Computed values

Calculations on Au2Al3Ge in R3m with r2SCAN yield a calculated bandgap energy of 0.00 eV.
Calculations on TiWO₅ in P4/n with HSE06 yield a calculated bandgap energy of 4.09 eV.
Calculations on lanthanum oxysulfate in C2/c with HSE06 yield a calculated bandgap energy of 6.88 eV. Experimentally, La2O2(SO4) (C2/c) has a band gap of 5.3 eV (monoclinic).
With HSEsol, we obtain for Sn₁₄Te₁₃S in R-3 a calculated bandgap energy of 0.00 eV.
With HSE06, we obtain for BaGdO₂F in Imma a calculated bandgap energy of 5.07 eV.
Calculations on CuBe4BTe6 in C222 with HSE06 yield a calculated bandgap energy of 2.02 eV.
Calculations on Be24C9N4 in P-3m1 with HSE06 yield a calculated bandgap energy of 0.00 eV.
Calculations on Os₂Nb₄N₃ in R3m with LDA yield a calculated bandgap energy of 0.00 eV.
With r²SCAN+rVV10, we obtain for alpha-PbO2-type tin dioxide in Pbcn (NSP calculation) a calculated bandgap energy of 2.10 eV. When SnO2 (Pbcn) is measured, the band gap is 3.74 eV (film, optical transmission).
Calculations on KMo₂O₅ in Pnma with r2SCAN yield a calculated bandgap energy of 0.32 eV.
With HSE06, we obtain for Sr₅Bi₂Te₂ in R3 a calculated bandgap energy of 1.62 eV.
With r2SCAN, we obtain for Sc10Sn6N in P-31m a calculated bandgap energy of 0.00 eV.
With HSE06, we obtain for BiIrS₃ in Pnma a calculated bandgap energy of 1.06 eV.
With r²SCAN+rVV10, we obtain for Cs₈(SH)₄(SeH)₃F in Pm a calculated bandgap energy of 2.92 eV.
Calculations on BaMgTe2 in Pnma with HSE06 yield a calculated bandgap energy of 2.34 eV.
With r2SCAN, we obtain for SrLa₄Al₆O₁₆ in Pm a calculated bandgap energy of 4.30 eV.